Calculated properties

Mo₃ReS₈ (Imm2), biaxially strained by +1% in the (010) plane
functional: r2SCAN+D3(BJ)
longest Mo–X distance (X = first-shell neighbor): 2.445 Å
perpendicular strain ε⊥ along the (010) normal: -0.490 %

ordered In₀.₄Al₀.₆P₀.₂Sb₀.₈ (R3m), fixed In₂Ga₃PSb₄ cell
functional: rSCAN
remark: doubtful
average DOS within approximately ±0.2 eV of the Fermi level: 0.019 states/eV per atom

ordered Sc₀.₂₅Al₀.₇₅N (Cm)
functional: DFT (PBEsol)
theoretical band gap: 3.41 eV

LN-type O₃TiZn
functional: rigid-ion Morse (force field)
volume per atom: 10.1 A^3/atom

O₆RuSnSr₂ (I4/m), [001] axis strained uniaxially by +1%
functional: MACE-MPA-0 (machine-learned potential)
volume per atom: 13.3 A^3/atom

GeHfO₈Si₂ (C2)
functional: SevenNet-l3i5+D3(BJ) (machine-learned potential)
volume per atom: 15.9 A^3/atom

ordered Sb₂S₁.₅Te₁.₅ (Immm), 4 GPa
functional: DFT (PBEsol)
volume per atom: 25.2 A^3/atom

AlInO₃ (Imma), 9 GPa
functional: WC
theoretical lowest direct bandgap: 2.359 eV

IrPb (Pm-3m)
functional: DFT (PBEsol)
volume per atom: 18.8 A^3/atom
measured: IrPb (P63/mmc): volume = 19.21 Å³/atom (diffraction)

10H-CSi (P3m1), biaxially strained by +1.2% in the (0001) plane
functional: HSE06@PBE
theoretical band gap: 2.86 eV
measured: unstrained CSi (6H): band gap = 3.03 eV (indirect; same value listed for 0 K and room temperature)

AsGeSe, nanosheet
functional: DFT (r2SCAN)
E_vac − E_CBM: 3.69 eV

Sc2O3 (P-3m1)
functional: SevenNet-l3i5 (machine-learned potential)
energy relative to the R-3c phase: 92.32 meV per atom

ordered Zr₀.₈Hf₀.₂O₂ (Immm)
functional: DFT (PBEsol)
volume per atom: 10.8 A^3/atom

15R-SZn, biaxially strained by -3% in the (0001) plane
functional: DFT (PBE)
electron band mass: 0.18 m_e
measured: unstrained SZn (phase not stated): electron mass = 0.28 m_e (at Γ)

O3-CoNaO₂ (R-3m)
functional: DFT (PBEsol)
volume per atom: 9.2 A^3/atom

ZnSiO3 (Pmn21)
functional: DFT (r2SCAN)
lowest zone-centre optic mode frequency (negative when imaginary): -60.46 cm^-1